PBEsol+DMFT at 600 K with no U on the anions predicts that spinel cobalt ferrite has a photon energy at α = 5 × 10⁴ cm⁻¹ for an insulator in DMFT of 3.5 eV, an optical absorption coefficient α at λ = 633 nm (DMFT) of 0.0 per μm, a R(633 nm) from DMFT of 10 %, a paramagnetic band gap in the DMFT optical calculation of 2.9 eV and a DMFT-calculated solar absorptivity of the insulator at a film thickness of 200 nm of 3 %.
r²SCAN+DMFT at 600 K with no U on the anions gives PdAs2O6 (palladium(II) metaarsenate) (#162) a photon energy at α = 5 × 10⁴ cm⁻¹ for an insulator in DMFT of 1.9 eV, a DMFT-calculated solar absorptivity of the insulator at a film thickness of 200 nm of 32 %, an optical absorption coefficient α at λ = 633 nm (DMFT) of 5.2 per μm, a R(633 nm) from DMFT of 18 % and a band gap in the paramagnetic state (DMFT optics) of 1.7 eV.
r²SCAN+DMFT at 600 K with no U on the anions predicts that Ni3(AsO4)2 (Cmce) has a photon energy at α = 5 × 10⁴ cm⁻¹ for an insulator in DMFT of 3.9 eV, a solar absorptance α_s of a 200 nm thick film (DMFT) of 1.3 %, an optical absorption coefficient α at λ = 633 nm (DMFT) of 0.0 per μm, a R(633 nm) from DMFT of 11 % and a paramagnetic band gap in the DMFT optical calculation of 2.7 eV.
PBEsol+DMFT at 600 K with no U on the anions predicts that spiroffite-type Co2Te3O8 has a photon energy at α = 5 × 10⁴ cm⁻¹ for an insulator in DMFT of 3.0 eV, an optical absorption coefficient α at λ = 633 nm (DMFT) of 0.0 per μm, a R(633 nm) from DMFT of 16 %, a paramagnetic band gap in the DMFT optical calculation of 2.4 eV and a solar absorptance α_s of a 200 nm thick film (DMFT) of 8.7 %.
r²SCAN+DMFT at 600 K with no U on the anions predicts that cavoite (V3CaO7) has a photon energy at α = 5 × 10⁴ cm⁻¹ for an insulator in DMFT of 2.3 eV, a DMFT-calculated solar absorptivity of the insulator at a film thickness of 200 nm of 37 %, an optical absorption coefficient α at λ = 633 nm (DMFT) of 4.7 per μm, a R(633 nm) from DMFT of 14 % and a paramagnetic band gap in the DMFT optical calculation of 1.4 eV.
PBEsol+DMFT at 600 K with no U on the anions predicts that melilite-type CoBa2Ge2O7 has a photon energy at α = 5 × 10⁴ cm⁻¹ for an insulator in DMFT of 4.2 eV, an optical absorption coefficient α at λ = 633 nm (DMFT) of 0.0 per μm, a R(633 nm) from DMFT of 10 %, a paramagnetic band gap in the DMFT optical calculation of 2.4 eV and a solar absorptance α_s of a 200 nm thick film (DMFT) of 2.4 %.
PBEsol+DMFT at 600 K with no U on the anions predicts that PdMnSO6 (#163) has a photon energy at α = 5 × 10⁴ cm⁻¹ for an insulator in DMFT of 1.7 eV, an optical absorption coefficient α at λ = 633 nm (DMFT) of 26.1 per μm, a R(633 nm) from DMFT of 36 %, a paramagnetic band gap in the DMFT optical calculation of 1.7 eV and a solar absorptance α_s of a 200 nm thick film (DMFT) of 50.2 %.
PBEsol+DMFT at 600 K with no U on the anions predicts that barium iron tungsten oxide (Ba3Fe2WO9) (#186) has a photon energy at α = 5 × 10⁴ cm⁻¹ for an insulator in DMFT of 3.3 eV, an optical absorption coefficient α at λ = 633 nm (DMFT) of 2.4 per μm, a R(633 nm) from DMFT of 17 %, a paramagnetic band gap in the DMFT optical calculation of 1.5 eV and a DMFT-calculated solar absorptivity of the insulator at a film thickness of 200 nm of 24 %.
PBEsol+DMFT at 600 K with no U on the anions predicts that BaCo2(AsO4)2 (barium cobalt arsenate) (#148) has a photon energy at α = 5 × 10⁴ cm⁻¹ for an insulator in DMFT of 4.0 eV, an optical absorption coefficient α at λ = 633 nm (DMFT) of 0.0 per μm, a R(633 nm) from DMFT of 11 %, a paramagnetic band gap in the DMFT optical calculation of 2.0 eV and a DMFT-calculated solar absorptivity of the insulator at a film thickness of 200 nm of 2 %.
PBEsol+DMFT at 600 K with no U on the anions gives Fe5NbP6O24 (#146) (remark: with a gap that is probably too wide) a photon energy at α = 5 × 10⁴ cm⁻¹ for an insulator in DMFT of 3.3 eV, an optical absorption coefficient α at λ = 633 nm (DMFT) of 0.6 per μm, a R(633 nm) from DMFT of 10 % and a DMFT-calculated solar absorptivity of the insulator at a film thickness of 200 nm of 14 %.
PBEsol+DMFT at 600 K with no U on the anions gives iron oxide (Fe9O10) (#2) (remark: with a gap that is probably too wide) a photon energy at α = 5 × 10⁴ cm⁻¹ for an insulator in DMFT of 3.5 eV, an optical absorption coefficient α at λ = 633 nm (DMFT) of 0.0 per μm, a R(633 nm) from DMFT of 12 % and a DMFT-calculated solar absorptivity of the insulator at a film thickness of 200 nm of 5 %.
r²SCAN+DMFT at 600 K with no U on the anions gives NiAs2O4 (#135) a photon energy at α = 5 × 10⁴ cm⁻¹ for an insulator in DMFT of 3.7 eV, a DMFT-calculated solar absorptivity of the insulator at a film thickness of 200 nm of 2 %, an optical absorption coefficient α at λ = 633 nm (DMFT) of 0.0 per μm, a R(633 nm) from DMFT of 13 % and a paramagnetic band gap in the DMFT optical calculation of 2.9 eV.
PBEsol+DMFT at 600 K with no U on the anions gives SrFeP2O7 (P21/c) a photon energy at α = 5 × 10⁴ cm⁻¹ for an insulator in DMFT of 6.2 eV, an optical absorption coefficient α at λ = 633 nm (DMFT) of 0.0 per μm, a R(633 nm) from DMFT of 7 %, a paramagnetic band gap in the DMFT optical calculation of 3.2 eV and a solar absorptance α_s of a 200 nm thick film (DMFT) of 0.0 %.
PBEsol+DMFT at 600 K with no U on the anions gives wolframite-type MnMoO4 (P2/c) a photon energy at α = 5 × 10⁴ cm⁻¹ for an insulator in DMFT of 2.1 eV, an optical absorption coefficient α at λ = 633 nm (DMFT) of 2.4 per μm, a R(633 nm) from DMFT of 26 %, a paramagnetic band gap in the DMFT optical calculation of 1.8 eV and a DMFT-calculated solar absorptivity of the insulator at a film thickness of 200 nm of 35 %.
PBEsol+DMFT at 600 K with no U on the anions predicts that barium strontium iron oxide (BaSrFe4O8) (#162) has a photon energy at α = 5 × 10⁴ cm⁻¹ for an insulator in DMFT of 3.1 eV, an optical absorption coefficient α at λ = 633 nm (DMFT) of 0.0 per μm, a R(633 nm) from DMFT of 11 %, a paramagnetic band gap in the DMFT optical calculation of 2.4 eV and a solar absorptance α_s of a 200 nm thick film (DMFT) of 8.8 %.
r²SCAN+DMFT at 600 K with no U on the anions gives calcium nickel tungsten oxide (Ca2NiWO6) (#14) a photon energy at α = 5 × 10⁴ cm⁻¹ for an insulator in DMFT of 3.3 eV, a DMFT-calculated solar absorptivity of the insulator at a film thickness of 200 nm of 3 %, an optical absorption coefficient α at λ = 633 nm (DMFT) of 0.0 per μm, a R(633 nm) from DMFT of 15 % and a paramagnetic band gap in the DMFT optical calculation of 3.1 eV.
r²SCAN+DMFT at 600 K with no U on the anions gives zinc nickel oxide (ZnNi9O10) (#2) a photon energy at α = 5 × 10⁴ cm⁻¹ for an insulator in DMFT of 4.3 eV, a solar absorptance α_s of a 200 nm thick film (DMFT) of 0.5 %, an optical absorption coefficient α at λ = 633 nm (DMFT) of 0.0 per μm, a R(633 nm) from DMFT of 12 % and a paramagnetic band gap in the DMFT optical calculation of 2.8 eV.
r²SCAN+DMFT at 600 K with no U on the anions gives strontium vanadium oxide (SrV3O7) (#59) a photon energy at α = 5 × 10⁴ cm⁻¹ for an insulator in DMFT of 2.0 eV, a DMFT-calculated solar absorptivity of the insulator at a film thickness of 200 nm of 38 %, an optical absorption coefficient α at λ = 633 nm (DMFT) of 4.8 per μm, a R(633 nm) from DMFT of 14 % and a paramagnetic band gap in the DMFT optical calculation of 1.4 eV.
PBEsol+DMFT at 600 K with no U on the anions predicts that Fe2(SO4)3 (ferric sulphate) (#148) has a photon energy at α = 5 × 10⁴ cm⁻¹ for an insulator in DMFT of 4.9 eV, an optical absorption coefficient α at λ = 633 nm (DMFT) of 0.0 per μm, a R(633 nm) from DMFT of 6 %, a paramagnetic band gap in the DMFT optical calculation of 4.3 eV and a solar absorptance α_s of a 200 nm thick film (DMFT) of 0.0 %.
r²SCAN+DMFT at 600 K with no U on the anions predicts that tetragonal CoLa2O4 (#139) has a photon energy at α = 5 × 10⁴ cm⁻¹ for an insulator in DMFT of 3.4 eV, a DMFT-calculated solar absorptivity of the insulator at a film thickness of 200 nm of 20 %, an optical absorption coefficient α at λ = 633 nm (DMFT) of 0.7 per μm and a R(633 nm) from DMFT of 17 %.
r²SCAN+DMFT at 600 K with no U on the anions gives NdCrO3 (neodymium orthochromite) (#62) (remark: 4f levels left out) a photon energy at α = 5 × 10⁴ cm⁻¹ for an insulator in DMFT of 2.6 eV, a DMFT-calculated solar absorptivity of the insulator at a film thickness of 200 nm of 16 %, an optical absorption coefficient α at λ = 633 nm (DMFT) of 0.0 per μm, a R(633 nm) from DMFT of 17 % and a paramagnetic band gap in the DMFT optical calculation of 2.1 eV. When NdCrO3 (Pnma) is measured, the optical gap is 3.1 eV (at room temperature, from a Tauc plot of absorption, on a polycrystal).
PBEsol+DMFT at 600 K with no U on the anions predicts that PtMnTeO6 (#163) has a photon energy at α = 5 × 10⁴ cm⁻¹ for an insulator in DMFT of 2.3 eV, an optical absorption coefficient α at λ = 633 nm (DMFT) of 0.7 per μm, a R(633 nm) from DMFT of 23 %, a paramagnetic band gap in the DMFT optical calculation of 1.9 eV and a solar absorptance α_s of a 200 nm thick film (DMFT) of 28.5 %.
PBEsol+DMFT at 600 K with no U on the anions predicts that CoSnP2O8 (#11) has a photon energy at α = 5 × 10⁴ cm⁻¹ for an insulator in DMFT of 4.2 eV, an optical absorption coefficient α at λ = 633 nm (DMFT) of 0.0 per μm, a R(633 nm) from DMFT of 9 %, a paramagnetic band gap in the DMFT optical calculation of 1.9 eV and a DMFT-calculated solar absorptivity of the insulator at a film thickness of 200 nm of 4 %.
PBEsol+DMFT at 600 K with no U on the anions predicts that manganese tantalum oxide (Mn4Ta2O9) (#165) has a photon energy at α = 5 × 10⁴ cm⁻¹ for an insulator in DMFT of 3.2 eV, an optical absorption coefficient α at λ = 633 nm (DMFT) of 0.0 per μm, a R(633 nm) from DMFT of 15 %, a paramagnetic band gap in the DMFT optical calculation of 2.8 eV and a DMFT-calculated solar absorptivity of the insulator at a film thickness of 200 nm of 5 %. In experiments on Mn4Ta2O9 (P-3c1), the band gap is 3.5 eV (powder, UV-vis diffuse reflectance).
PBEsol+DMFT at 600 K with no U on the anions predicts that 4H-Mn2SrBaO6 has a photon energy at α = 5 × 10⁴ cm⁻¹ for an insulator in DMFT of 1.8 eV, an optical absorption coefficient α at λ = 633 nm (DMFT) of 8.1 per μm, a R(633 nm) from DMFT of 26 %, a paramagnetic band gap in the DMFT optical calculation of 1.4 eV and a solar absorptance α_s of a 200 nm thick film (DMFT) of 50.1 %.
r²SCAN+DMFT at 600 K with no U on the anions predicts that CrLaTeO6 (#163) has a photon energy at α = 5 × 10⁴ cm⁻¹ for an insulator in DMFT of 3.6 eV, a DMFT-calculated solar absorptivity of the insulator at a film thickness of 200 nm of 11 %, an optical absorption coefficient α at λ = 633 nm (DMFT) of 0.0 per μm, a R(633 nm) from DMFT of 13 % and a paramagnetic band gap in the DMFT optical calculation of 2.2 eV.
r²SCAN+DMFT at 600 K with no U on the anions gives sodium vanadium oxide (Na3V3O8) (#147) a photon energy at α = 5 × 10⁴ cm⁻¹ for an insulator in DMFT of 2.0 eV, a solar absorptance α_s of a 200 nm thick film (DMFT) of 42.8 %, an optical absorption coefficient α at λ = 633 nm (DMFT) of 4.9 per μm and a R(633 nm) from DMFT of 18 %.
PBEsol+DMFT at 600 K with no U on the anions predicts that barium cobalt oxide (BaCoO2) (#152) has a photon energy at α = 5 × 10⁴ cm⁻¹ for an insulator in DMFT of 2.7 eV, an optical absorption coefficient α at λ = 633 nm (DMFT) of 1.2 per μm, a R(633 nm) from DMFT of 14 %, a paramagnetic band gap in the DMFT optical calculation of 1.2 eV and a DMFT-calculated solar absorptivity of the insulator at a film thickness of 200 nm of 23 %.
PBEsol+DMFT at 600 K with no U on the anions gives MnPdSeO6 (P-31c) a photon energy at α = 5 × 10⁴ cm⁻¹ for an insulator in DMFT of 1.7 eV, an optical absorption coefficient α at λ = 633 nm (DMFT) of 20.0 per μm, a R(633 nm) from DMFT of 33 %, a paramagnetic band gap in the DMFT optical calculation of 1.6 eV and a solar absorptance α_s of a 200 nm thick film (DMFT) of 52.3 %.
PBEsol+DMFT at 600 K with no U on the anions predicts that GaMnGeO5 (#58) has a photon energy at α = 5 × 10⁴ cm⁻¹ for an insulator in DMFT of 3.8 eV, an optical absorption coefficient α at λ = 633 nm (DMFT) of 1.6 per μm, a R(633 nm) from DMFT of 13 %, a paramagnetic band gap in the DMFT optical calculation of 1.9 eV and a DMFT-calculated solar absorptivity of the insulator at a film thickness of 200 nm of 14 %.
PBEsol+DMFT at 600 K with no U on the anions gives CoCrO4 (cobalt(II) chromate) (#63) a photon energy at α = 5 × 10⁴ cm⁻¹ for an insulator in DMFT of 1.7 eV, an optical absorption coefficient α at λ = 633 nm (DMFT) of 11.4 per μm, a R(633 nm) from DMFT of 26 %, a paramagnetic band gap in the DMFT optical calculation of 1.6 eV and a DMFT-calculated solar absorptivity of the insulator at a film thickness of 200 nm of 51 %.
r²SCAN+DMFT at 600 K with no U on the anions gives LiVO(PO4)·2H2O (#64) a photon energy at α = 5 × 10⁴ cm⁻¹ for an insulator in DMFT of 5.1 eV, a DMFT-calculated solar absorptivity of the insulator at a film thickness of 200 nm of 4 %, an optical absorption coefficient α at λ = 633 nm (DMFT) of 0.4 per μm, a R(633 nm) from DMFT of 8 % and a paramagnetic band gap in the DMFT optical calculation of 1.2 eV.